First-principles data

GaInCuAuTe4 (space group I-4)
functional: PET-OMAD-S (machine-learned potential)
shear modulus (Hill average): 17.89 GPa
Young's modulus (Hill average): 48.01 GPa
elastic constant C11: 65.36 GPa
elastic constant C12: 43.83 GPa
elastic constant C13: 43.21 GPa
elastic constant C33: 63.59 GPa

Ba2ZnSbO6 (space group Fm-3m)
functional: SevenNet-0 (machine-learned potential)
shear modulus (Hill average): 30.81 GPa
Young's modulus (Hill average): 83.98 GPa
elastic constant C11: 116.6 GPa
elastic constant C12: 94.74 GPa
elastic constant C44: 59.75 GPa
Poisson's ratio (Hill average): 0.363

RbCsSb2STe3 (space group P1)
functional: PET-MAD-S 1.6 (machine-learned potential)
shear modulus (Hill average): 4.23 GPa
Young's modulus (Hill average): 11.00 GPa
highest zone-centre vibration of the computed cell: 331.7 cm⁻¹
energy of mixing from Rb2Sb2STe3 and Cs2Sb2STe3 in the P1 structure: -2.357 meV/atom
Poisson's ratio (Hill average): 0.300
longitudinal speed of sound in a polycrystal: 1.863 km/s

ZrTa7 (space group P4/mmm)
functional: EAM (force field)
shear modulus (Hill average): 65.38 GPa
Young's modulus (Hill average): 175.4 GPa
elastic constant C11: 283.6 GPa
elastic constant C12: 123.4 GPa
elastic constant C13: 151.2 GPa
elastic constant C33: 242.6 GPa

half-Heusler CoTiAs
functional: PET-OMat-S+D3(BJ) (machine-learned potential)
shear modulus (Hill average): 90.84 GPa
Young's modulus (Hill average): 232.2 GPa
elastic constant C11: 288.7 GPa
elastic constant C12: 117.0 GPa
elastic constant C44: 94.34 GPa
Poisson's ratio (Hill average): 0.278

Y2Se2Te (space group P-3m1)
functional: MACE-MPA-0 (machine-learned potential)
shear modulus (Hill average): 17.29 GPa
Young's modulus (Hill average): 46.77 GPa
elastic constant C11: 75.03 GPa
elastic constant C12: 46.69 GPa
elastic constant C13: 42.90 GPa
elastic constant C33: 64.72 GPa

Mg2HgZnS4 (space group P3m1)
functional: MACE-MPA-0 (machine-learned potential)
shear modulus (Hill average): 20.10 GPa
Young's modulus (Hill average): 53.86 GPa
elastic constant C11: 83.95 GPa
elastic constant C12: 45.16 GPa
elastic constant C13: 37.99 GPa
elastic constant C33: 94.45 GPa

LaAcCs2Se4 (space group P2/m)
functional: DFT (PBEsol)
shear modulus (Hill average): 18.01 GPa
Young's modulus (Hill average): 45.77 GPa
Poisson's ratio (Hill average): 0.271
longitudinal speed of sound in a polycrystal: 3.244 km/s
transverse speed of sound in a polycrystal: 1.819 km/s

ScRh3B2 (space group P6/mmm)
functional: PET-OMAD-S (machine-learned potential)
shear modulus (Hill average): 96.60 GPa
Young's modulus (Hill average): 253.4 GPa
elastic constant C11: 371.4 GPa
elastic constant C12: 110.8 GPa
elastic constant C13: 194.3 GPa
elastic constant C33: 278.7 GPa

H4MgCdO4 (space group P1)
functional: DFT (PBEsol)
shear modulus (Hill average): 26.59 GPa
Young's modulus (Hill average): 71.28 GPa
highest zone-centre vibration of the computed cell: 3659 cm⁻¹
energy of mixing from H2CdO2 and H2MgO2 in the Cm structure: 7.676 meV/atom
Poisson's ratio (Hill average): 0.340
longitudinal speed of sound in a polycrystal: 5.320 km/s

MgSbO3 (space group R-3)
functional: SevenNet-0 (machine-learned potential)
shear modulus (Hill average): 61.48 GPa
Young's modulus (Hill average): 160.1 GPa
elastic constant C11: 226.2 GPa
elastic constant C12: 101.4 GPa
elastic constant C13: 87.05 GPa
elastic constant C33: 210.5 GPa

V2MgCl6 (space group C2/m)
functional: PET-OMat-S+D3(BJ) (machine-learned potential)
remark: not the ground state
shear modulus (Hill average): 16.20 GPa
Young's modulus (Hill average): 40.48 GPa
Poisson's ratio (Hill average): 0.250

Si5C2Ge2Sn (space group R3m)
functional: PET-MAD-S 1.6 (machine-learned potential)
shear modulus (Hill average): 37.91 GPa
Young's modulus (Hill average): 99.68 GPa
elastic constant C11: 127.0 GPa
elastic constant C12: 40.72 GPa
elastic constant C13: 82.37 GPa
elastic constant C33: 194.6 GPa

HfCu2As2 (space group P-3m1)
functional: PET-OMat-S (machine-learned potential)
shear modulus (Hill average): 39.77 GPa
Young's modulus (Hill average): 106.8 GPa
elastic constant C11: 186.9 GPa
elastic constant C12: 78.66 GPa
elastic constant C13: 82.76 GPa
elastic constant C33: 162.7 GPa

Ga3Y6In2Si (space group I4mm)
functional: SevenNet-l3i5 (machine-learned potential)
shear modulus (Hill average): 19.59 GPa
Young's modulus (Hill average): 53.40 GPa
elastic constant C11: 86.42 GPa
elastic constant C12: 40.41 GPa
elastic constant C13: 64.05 GPa
elastic constant C33: 90.14 GPa

Sb2Te3 (space group P21/m)
functional: MACE-MPA-0 (machine-learned potential)
shear modulus (Hill average): 8.65 GPa
Young's modulus (Hill average): 22.33 GPa
Poisson's ratio (Hill average): 0.290
longitudinal speed of sound in a polycrystal: 2.243 km/s
transverse speed of sound in a polycrystal: 1.219 km/s
elastic Debye temperature: 122.9 K
lab value: Sb2Te3 (R-3m): shear modulus 18 GPa (polycrystal, 300 K, resonant ultrasound), Young's modulus 45 GPa (polycrystal, 300 K, resonant ultrasound), longitudinal speed of sound 2900 m/s (bulk reference value), transverse speed of sound 1.75 km/s (polycrystal, 300 K, resonant ultrasound), Debye temperature 160 K (approximate value)

RuSn4P4 (space group P1)
functional: MACE-MPA-0 (machine-learned potential)
shear modulus (Hill average): 30.64 GPa
Young's modulus (Hill average): 81.45 GPa
Poisson's ratio (Hill average): 0.329
longitudinal speed of sound in a polycrystal: 4.549 km/s
transverse speed of sound in a polycrystal: 2.297 km/s
elastic Debye temperature: 272.7 K

Ir3NiSc4 (space group I4/mmm)
functional: PET-OMat-S (machine-learned potential)
shear modulus (Hill average): 57.85 GPa
Young's modulus (Hill average): 153.2 GPa
elastic constant C11: 229.4 GPa
elastic constant C12: 91.79 GPa
elastic constant C13: 118.3 GPa
elastic constant C33: 191.8 GPa

MoScB2 (space group Amm2)
functional: SevenNet-l3i5 (machine-learned potential)
shear modulus (Hill average): 105.6 GPa
Young's modulus (Hill average): 259.4 GPa
Poisson's ratio (Hill average): 0.228
longitudinal speed of sound in a polycrystal: 7.152 km/s
transverse speed of sound in a polycrystal: 4.244 km/s
elastic Debye temperature: 619.8 K

Zn3Hg3Cd2Se8 (space group P3m1)
functional: DFT (PBEsol)
shear modulus (Hill average): 17.32 GPa
Young's modulus (Hill average): 46.97 GPa
elastic constant C11: 74.74 GPa
elastic constant C12: 43.41 GPa
elastic constant C13: 38.96 GPa
elastic constant C33: 100.1 GPa

In5Ag (space group P4/mmm)
functional: MACE-MPA-0 (machine-learned potential)
shear modulus (Hill average): 4.58 GPa
Young's modulus (Hill average): 13.19 GPa
elastic constant C11: 48.39 GPa
elastic constant C12: 31.46 GPa
elastic constant C13: 32.77 GPa
elastic constant C33: 41.70 GPa

Au4LaCa (space group Imm2)
functional: PET-OMat-S (machine-learned potential)
shear modulus (Hill average): 11.36 GPa
Young's modulus (Hill average): 32.27 GPa
Poisson's ratio (Hill average): 0.420
longitudinal speed of sound in a polycrystal: 2.701 km/s
transverse speed of sound in a polycrystal: 1.002 km/s
elastic Debye temperature: 118.0 K

BiYNa2Te2Se2 (space group P2/m)
functional: PET-MAD-S 1.6 (machine-learned potential)
shear modulus (Hill average): 20.66 GPa
Young's modulus (Hill average): 51.13 GPa
highest zone-centre vibration of the computed cell: 185.0 cm⁻¹
energy of mixing from Na2YBiSe4 and Na2YBiTe4 in the P2/m structure: 18.00 meV/atom
Poisson's ratio (Hill average): 0.237
longitudinal speed of sound in a polycrystal: 3.364 km/s

Ru2ZrSc (space group P4/mmm)
functional: MACE-MPA-0 (machine-learned potential)
shear modulus (Hill average): 76.83 GPa
Young's modulus (Hill average): 198.4 GPa
elastic constant C11: 341.3 GPa
elastic constant C12: 68.70 GPa
elastic constant C13: 68.56 GPa
elastic constant C33: 330.3 GPa

Ni2RhSc (space group P4/mmm)
functional: SevenNet-0 (machine-learned potential)
shear modulus (Hill average): 39.64 GPa
Young's modulus (Hill average): 110.4 GPa
elastic constant C11: 200.3 GPa
elastic constant C12: 170.1 GPa
elastic constant C13: 144.7 GPa
elastic constant C33: 217.1 GPa

Ta2Ge3 (space group I4/mmm)
functional: PET-OMat-S (machine-learned potential)
shear modulus (Hill average): 65.08 GPa
Young's modulus (Hill average): 169.5 GPa
elastic constant C11: 191.7 GPa
elastic constant C12: 104.8 GPa
elastic constant C13: 112.8 GPa
elastic constant C33: 255.2 GPa

MgSiO3 (space group C2/m)
functional: PET-OMAD-S+D3(BJ) (machine-learned potential)
shear modulus (Hill average): 92.90 GPa
Young's modulus (Hill average): 229.2 GPa
Poisson's ratio (Hill average): 0.234
longitudinal speed of sound in a polycrystal: 8.873 km/s
transverse speed of sound in a polycrystal: 5.232 km/s
elastic Debye temperature: 805.9 K
lab value: MgSiO3 (Ca-poor pyroxene): shear modulus 76 GPa; MgSiO3 (bridgmanite, Pnma): longitudinal speed of sound 10.94 km/s; MgSiO3 (enstatite, Pbca): Debye temperature 731 K (298 K, from elastic constants, from room-temperature elastic moduli); MgSiO3 (orthorhombic): Poisson's ratio 0.216 (single crystal, 298 K, Hill average from single-crystal elastic constants, Brillouin scattering); MgSiO3 (perovskite, Pnma): transverse speed of sound 6.69 km/s (298 K); MgSiO3 (phase not stated): Young's modulus 90 GPa (ceramic)

CsCa2TaO5 (space group Immm)
functional: MACE-MPA-0 (machine-learned potential)
shear modulus (Hill average): 55.11 GPa
Young's modulus (Hill average): 140.9 GPa
Poisson's ratio (Hill average): 0.279
longitudinal speed of sound in a polycrystal: 5.639 km/s
transverse speed of sound in a polycrystal: 3.123 km/s
elastic Debye temperature: 415.6 K

M'-type TaLuO4
functional: r2SCAN meta-GGA
shear modulus (Hill average): 75.91 GPa
Young's modulus (Hill average): 194.7 GPa
Poisson's ratio (Hill average): 0.282
longitudinal speed of sound in a polycrystal: 5.074 km/s
transverse speed of sound in a polycrystal: 2.795 km/s

TiGe2O6 (space group P-31m)
functional: SevenNet-0 (machine-learned potential)
shear modulus (Hill average): 109.8 GPa
Young's modulus (Hill average): 278.6 GPa
elastic constant C11: 358.6 GPa
elastic constant C12: 154.0 GPa
elastic constant C13: 124.4 GPa
elastic constant C33: 295.3 GPa

RbRhS2 (space group R-3m)
functional: DFT (PBEsol)
shear modulus (Hill average): 39.29 GPa
Young's modulus (Hill average): 99.83 GPa
elastic constant C11: 154.3 GPa
elastic constant C12: 47.41 GPa
elastic constant C13: 43.67 GPa

SnGaInZnN4 (space group Pm)
functional: PET-OMat-S (machine-learned potential)
shear modulus (Hill average): 68.02 GPa
Young's modulus (Hill average): 173.7 GPa
highest zone-centre vibration of the computed cell: 630.0 cm⁻¹
energy of mixing from ZnGa2SnN4 and ZnIn2SnN4 in the Pmm2 structure: 6.676 meV/atom
Poisson's ratio (Hill average): 0.277
longitudinal speed of sound in a polycrystal: 5.906 km/s